Simulation summary

Task: estimate the r2SCAN result for L21 Ni<sub>2</sub>TaAl (remark: metallic, and in good metals electrons carry most of the heat).
Answer: electronic part of the thermal conductivity at 300 K derived from the electrical resistivity via the W–F law 12 W m⁻¹ K⁻¹, K/G 3.16, speed of longitudinal sound waves 5.39 km s⁻¹, v<sub>t</sub> 2.54 km s⁻¹, average speed of sound 2.86 km s⁻¹, T<sub>D</sub> 361 K and minimum phonon thermal conductivity 1.0 W m⁻¹ K⁻¹
Experiment gives Ni2TaAl (Fm-3m) a Debye temperature of 299 K (calorimetric, low-temperature specific heat).